We ran r2SCAN+U on FeAsO4 (P-1) and found that its bulk modulus B0 is 37 GPa.

When Sc7HfV7O28(CO4) (Fmm2) is calculated with r2SCAN, the bulk modulus B0 is 165 GPa.

When barium strontium lanthanum telluride (BaSr2La3Te6) (P-4m2) is calculated with r2SCAN+rVV10, the bulk modulus B0 is 47 GPa.

When ZrNi5 intermetallic (P6/mmm) is calculated with r2SCAN, the bulk modulus B0 is 201 GPa.

Experimentally, Bi12SiO20 (I23) has a bulk modulus of 63 GPa (powder, synchrotron X-ray diffraction under pressure). When bismuth silicon oxide (I23) is calculated with r2SCAN, the bulk modulus B0 is 63 GPa.

When KNaCaY2ZrSb2SeCl2 (P4/nmm) is calculated with LDA, the bulk modulus B0 is 49 GPa.

When magnesium tantalum nitride (MgTaN2) (I41/amd) is calculated with r2SCAN+rVV10, the bulk modulus B0 is 268 GPa.

When dysprosium mercury silicide (Dy6HgSi2) (Immm) is calculated with r2SCAN+rVV10, the bulk modulus B0 is 67 GPa.

We ran PBEsol on Ag15ZnSiP15N32 (I-4) and found that its bulk modulus B0 is 198 GPa.

In the lab, NaF (Fm-3m) shows a bulk modulus of 46.5 GPa (ultrasonic). When B1 sodium fluoride is calculated with r2SCAN, the bulk modulus B0 is 55 GPa.

When K2SnCl4·H2O (Pnma) is calculated with r2SCAN+rVV10, the bulk modulus B0 is 17 GPa.

When Hf2N2Te (I4/mmm) is calculated with PBEsol, the bulk modulus B0 is 106 GPa.